Simulation summary

formula & space group & case & method & remark & result & observed \\
\hline
Ga3AlN2P2 & Cm & (010) surface, 5.3 Å film & GGA-PBEsol & - & computed smallest direct gap 0.841 eV & - \\
MgGeTi2O6 & - & 2D sheet & GGA-PBE & doubtful & electron affinity 4.1 eV & - \\
ZnCdO2 & P-4m2, #115 & substitutional Al impurity at the Cd site (Al_Cd), substitution level 1/8 & GGA-PBEsol & - & computed gap between filled and empty levels 0.000 eV & - \\
WC-type molybdenum mononitride(11-20) & - & thickness t = 8.5 Å & DFT-LDA & - & density of states within about 0.2 eV of the Fermi level 0.618 states/eV per atom & - \\
SrCaBr4(11-20) & R-3m, #166 & thickness t = 7.8 Å & HSE06@PBE & - & ionization energy 6.5 eV & - \\
Ag & - & (001) film, about 10 Å thick, with Ni for the outermost Ag & DFT-LDA & - & density of states within about 0.2 eV of the Fermi level 1.699 states/eV per atom; spin polarisation near the Fermi level -76.66 %; largest spin moment on one atom 0.555 μB & - \\
SnSi2Ge3 & P3m1, #156 & substitutional vanadium impurity at the Sn site, substitution level 1/4 & PET-OMat-S (machine-learned potential) & - & substitution energy 1.3 eV & - \\
Ga2Al3AsSb4(100) & Imm2, #44 & thickness t = 4.3 Å & GGA-PBE & - & computed smallest direct gap 0.814 eV & - \\
GaAl2P3(010) & Imm2, #44 & thickness t = 5.8 Å & PBE0@PBE & - & electron affinity 4.5 eV & - \\
ThRhSi3 & I4mm, #107 & neutral interstitial Th (Th_i), 25 atoms per supercell, pure elements as reference & r²SCAN & - & formation energy 7.1 eV & - \\
cesium magnesium chloride(10-10) & P63/mmc, #194 & thickness t = 18.7 Å & DFT-LDA & - & surface energy 0.2 J/m² & - \\
YAgF4(11-20) & R-3m, #166 & thickness t = 6.0 Å & GGA-PBE & - & ionization energy 6.8 eV & - \\
zinc silicon nitride(11-20) & P3m1, #156 & thickness t = 9.2 Å & PBE0@PBE & - & ionization energy 6.5 eV & - \\
carbon & R-3m, #166 & 2D sheet, layer count 3 & HSE & doubtful & work function 4.3 eV & C (graphene, P63/mmc): work function = 4.6 eV (monolayer) \\
galena (PbS) & Fm-3m & Ga substituting for Pb, 1 in 16 & HSE & doubtful & net spin moment of the cell 0.500 μB; largest spin moment on one atom 0.142 μB & - \\
ScInAl6N8 & Cm, #8 & - & PET-MAD-S 1.6 (machine-learned potential) & - & bulk modulus 178 GPa & - \\